[DFT (r2SCAN)] ZrTaMo (Imma): real permittivity ε′ at 633 nm = 2.7, ε″(633 nm) = 36
[r²SCAN+rVV10] LaRbTeSe (R3m): in-plane electron effective mass m*_ab = 0.61 mₑ, electron effective mass along the c axis = 0.71 mₑ
[DFT (r2SCAN)] Cu₆BaAs₂ (P4/mmm): small-sphere absorption in water over the 400–700 nm range = 21 μm²/μm³, small-sphere absorption in water over the 700–1350 nm range = 8.9 μm²/μm³
[DFT (r2SCAN)] silicon clathrate V: in-plane electron effective mass m*_ab = 0.98 mₑ, electron effective mass along the c axis = 0.73 mₑ [measured: Si (Fd-3m): electron mass = 0.26 mₑ (a conductivity mass); Si (phase not stated): electron mass = 0.19 m_e (smallest effective mass)]
[DFT (r2SCAN)] Ga₃PdLi₃O₈ (R-3m): energy above the ground-state hull = 45 meV per atom, cohesion energy = 4.52 eV atom⁻¹, D_calc = 5.35 g/cm3
[r²SCAN+rVV10] ScBaSb (P4/nmm), Mössbauer hyperfine parameters of 121Sb: Sb Mössbauer isomer shift with respect to InSb = 1.51 mm/s, signed quadrupole coupling constant (QCC) of Sb = -1.68 mm/s, main component V_zz of the EFG tensor at Sb = 3.84 ×10²¹ V/m², asymmetry parameter of the electric field gradient at Sb = 0.00
[r²SCAN+rVV10] SrKAs (Pnma): elastic shear modulus = 13.4 GPa, tensile modulus = 34.4 GPa, lateral contraction ratio ν = 0.28, D_calc = 3.35 g/cm3, bulk modulus = 24.9 GPa, universal elastic anisotropy index = 0.45
[r²SCAN+U] UCs₂Br₆Cl (R-3): absolute local spin moment on U including SOC = 1.19 μ_B, net spin moment μ_S from a spin-orbit calculation = 0.94 μB per formula unit